First-principles data

## sodium aluminum arsenide (Na$_{3}$AlAs$_{2}$) (No. 72)
r2SCAN meta-GGA results
bulk modulus K: 25 GPa

## copper tantalum oxide (CuTaO$_{3}$) (No. 12)
r2SCAN+U results
bulk modulus K: 63 GPa

## mercury tantalum selenide (Hg$_{2}$Ta$_{3}$Se$_{6}$) (No. 156)
r2SCAN+rVV10 results
bulk modulus K: 39 GPa

## Be$_{2}$PH (No. 6)
r2SCAN+rVV10 results
bulk modulus K: 78 GPa

## VSiB (No. 63)
DFT (PBEsol) results
bulk modulus K: 238 GPa

## lutetium bismuth chloride (LuBiCl$_{6}$) (No. 38)
r2SCAN meta-GGA results
bulk modulus K: 21 GPa

## zinc beryllium telluride (ZnBe$_{2}$Te$_{3}$) (No. 119)
r2SCAN meta-GGA results
bulk modulus K: 56 GPa

## Mg$_{6}$GeN$_{2}$Se (No. 225)
r2SCAN meta-GGA results
bulk modulus K: 90 GPa

## BaSr$_{3}$Si$_{2}$O$_{8}$ (No. 2)
r2SCAN meta-GGA results
bulk modulus K: 87 GPa

## tin silicide (SnSi$_{4}$) (No. 166)
r2SCAN meta-GGA results
bulk modulus K: 80 GPa

## ZnGaPS (No. 25)
r2SCAN meta-GGA results
bulk modulus K: 79 GPa

## KMoO$_{2}$F (No. 152)
DFT-LDA results
bulk modulus K: 165 GPa

## SnO (P213)
r2SCAN meta-GGA results
bulk modulus K: 42 GPa
expt.: SnO (P4/nmm): bulk modulus 35 GPa

## VP$_{2}$O$_{6}$ (No. 15)
r2SCAN+U results
bulk modulus K: 89 GPa

## mercury zinc tin phosphide (HgZnSn$_{2}$P$_{4}$) (No. 121)
r2SCAN+rVV10 results
bulk modulus K: 73 GPa

## Cu$_{8}$Al intermetallic (No. 139)
r2SCAN meta-GGA results
bulk modulus K: 158 GPa

## manganese cobalt arsenide (MnCo$_{6}$As$_{4}$) (No. 187)
r2SCAN meta-GGA results
bulk modulus K: 168 GPa

## strontium magnesium zinc oxide (SrMgZn$_{2}$O$_{4}$) (No. 31)
r2SCAN meta-GGA results
bulk modulus K: 110 GPa

## TaNb$_{5}$AlSn intermetallic (No. 25)
r2SCAN meta-GGA results
bulk modulus K: 171 GPa

## Nb$_{4}$C$_{3}$S$_{2}$ (No. 164)
r2SCAN+rVV10 results
bulk modulus K: 114 GPa

## tantalum tungsten silicide (TaWSi$_{4}$) (No. 129)
r2SCAN meta-GGA results
bulk modulus K: 213 GPa

## Ga$_{7}$AsN$_{8}$ (No. 8)
r2SCAN+rVV10 results
bulk modulus K: 105 GPa

## MgFe2PdO6 (R3)
r2SCAN+U results
bulk modulus K: 191 GPa

## V$_{3}$(O$_{2}$)F$_{13}$ (No. 11)
r2SCAN+U+rVV10 results
bulk modulus K: 16 GPa

## Li$_{2}$YScCO$_{2}$ (No. 160)
r2SCAN meta-GGA results
bulk modulus K: 125 GPa

## Hf$_{3}$ZrNb$_{2}$Al$_{2}$ intermetallic (No. 6)
r2SCAN meta-GGA results
bulk modulus K: 124 GPa

## HfRu$_{2}$Ir$_{2}$Ga$_{3}$ intermetallic (No. 122)
r2SCAN+rVV10 results
bulk modulus K: 243 GPa

## rutile germanium oxide (No. 136)
r2SCAN meta-GGA results
bulk modulus K: 252 GPa
expt.: bulk modulus 259 GPa (single crystal, ultrasonics)

## CuAu-ordered GaAlN2 (P-4m2)
r2SCAN meta-GGA results
bulk modulus K: 204 GPa

## ZnIn$_{3}$AsSe$_{4}$ (No. 160)
r2SCAN meta-GGA results
bulk modulus K: 27 GPa

## NaCaAg2 (Fm-3m)
r2SCAN meta-GGA results
bulk modulus K: 35 GPa

## Ag$_{2}$Mg$_{2}$Fe(PO$_{4}$)$_{3}$ (No. 15)
r2SCAN+U results
bulk modulus K: 128 GPa